Calculated properties

Ba5Nb5O14 (space group P2/m) by r2SCAN meta-GGA → shear modulus 90 GPa, tensile modulus 227 GPa
La12Cu11MnO36 (space group P-1) by HSE06 hybrid DFT → magnetic moment 0.1 Bohr magnetons per atom
KLa3NiPtTe3 (space group R-3m) by r2SCAN+D4 → shear modulus 17 GPa, tensile modulus 45 GPa
NaLi3TiTeSe3 (space group Pnma), (100) facet by r2SCAN+rVV10 → E_vac − E_VBM 5.5 eV
KSr4Ti2Ta6Ru16Sn8 (space group I4mm) by r2SCAN+rVV10 → crystal density 9.21 g/cm³, signed distance to the hull of all other phases (positive above) 54 meV/atom, atomization energy per atom 5.97 eV per atom, D(EF) 0.34 per eV per atom
NaNd3SiS7 (space group P63) by DD-r2SCANH (remark: 4f levels left out) → theoretical VBM–CBM gap 3.2 eV
Sc2AgZn (space group P4/mmm) by r2SCAN meta-GGA → ΔHf -0.3 eV per atom
Magnéli phase V6O11 by r2SCAN+U → ΔHf -2.5 eV per atom [experiment: formation enthalpy -4099 kJ/mol (powder, 298.15 K, combustion calorimetry)]
Ba2SrSi4 (space group P42/mnm), (111) facet by r2SCAN meta-GGA (remark: on (111), N next to Ba, H to Ba and Si) → NH3 dissociation barrier starting from the gas-phase molecule at the r2SCAN level 0.00 eV, ΔE‡_diss(NH3*, r²SCAN) 0.78 eV, transition-state energy ETS for dissociative adsorption of NH3 (r²SCAN) 0 eV
cubic CdTe by r2SCANh → magnetic moment 0.0 Bohr magnetons per atom
CdSnSe2 (space group Cmc21) by r2SCAN meta-GGA → magnetic moment 0.0 Bohr magnetons per atom
BPS3 (space group R-3) by HSE06 hybrid DFT → theoretical VBM–CBM gap 3.7 eV
Cs2Mo6Te3Se3 (space group P-6) by r2SCAN+rVV10 → average surface energy of the equilibrium crystal shape 0.36 J/m², Wulff area ratio A_{hkl}/A_total for the dominant form 80 %, equilibrium crystal shape (ECS) flatness 1, elongation of the crystal's equilibrium form 3.5, equilibrium crystal shape (ECS) sphericity Ψ 0.78, E_f of a 5 nm nanoparticle -0.628 eV per atom
Zn2PdO4 (space group P4122) by HSE06 hybrid DFT → average volume per atom 11 Å3/atom
kyawthuite (BiSbO4) (space group C2/c) by r2SCAN+rVV10 → ΔHf -1.6 eV per atom
Hg2ZnTe3 (space group Cc), (101) facet by r2SCAN+rVV10 → surface energy 0.3 J/m²
Sr2NiBON (space group P4/nmm), (111) facet, ISPIN = 1 by r2SCAN+rVV10 → work function Φ 2.2 eV
W4GeSi7 (space group P4mm) by r2SCAN meta-GGA → ΔHf -0.2 eV per atom
LiCu4Mg5(SO4)5F5 (space group P-1) by r2SCAN meta-GGA → crystal density 3.45 g/cm³, signed distance to the hull of all other phases (positive above) 67 meV/atom, atomization energy per atom 4.54 eV per atom
RuIr3Ga4 (space group Im-3m), (100) facet by r2SCAN meta-GGA → surface energy 2.0 J/m²
LuCuO2 (space group R-3m) by r2SCAN meta-GGA → electron density-of-states effective mass 0.71 m₀, m*_DOS,h 14.41 m₀, r2SCAN-calculated average mh* 2.65 m₀, smallest splitting between the lowest and next conduction bands near the conduction band minimum 2.87 eV, m*e along the lightest axis 0.48 m₀, maximum directional electron effective mass 0.91 m₀
Lu2YSiC (space group Cmcm) by r2SCAN meta-GGA → magnetic moment 0.2 Bohr magnetons per atom
NaBaGeTaO6 (space group F-43m) by HSE06 hybrid DFT → theoretical minimum vertical gap between the valence and conduction bands 5.30 eV, crystal density 7.14 g/cm³, signed distance to the hull of all other phases (positive above) 101 meV/atom
Y5Bi2Te4 (space group R-3m), (0001) facet by r2SCAN+rVV10 → surface energy 0.1 J/m²
BaZn2(AsO4)2 (space group P21/c) by r2SCAN meta-GGA → average volume per atom 16 Å3/atom [experiment: volume 15.90 Å³/atom (diffraction)]
Co2Ni2Zn (space group I4/mmm) by r2SCAN meta-GGA → compression modulus 195 GPa
Cu3AsSe2S2 (space group C2), (101) surface by r2SCAN meta-GGA → surface energy 0.3 J/m²
BaNi5Ga3 (space group P63/mmc) by r2SCAN meta-GGA → compression modulus 102 GPa
GeAs (space group R-3m), (0001) surface by r2SCAN meta-GGA → work function Φ 5.2 eV
Ag2CdGeTe2Se2 (space group C2) by r2SCAN+rVV10 → crystal density 5.91 g/cm³, signed distance to the hull of all other phases (positive above) 33 meV/atom, atomization energy per atom 3.00 eV per atom
NbTeI3 (space group P2/c) by r2SCAN+rVV10 → compression modulus 16 GPa
Zr2Se3S3 (space group Pm) by HSE06 hybrid DFT → theoretical minimum vertical gap between the valence and conduction bands 1.56 eV, bandgap calculated with spin–orbit coupling (SOC) 1.42 eV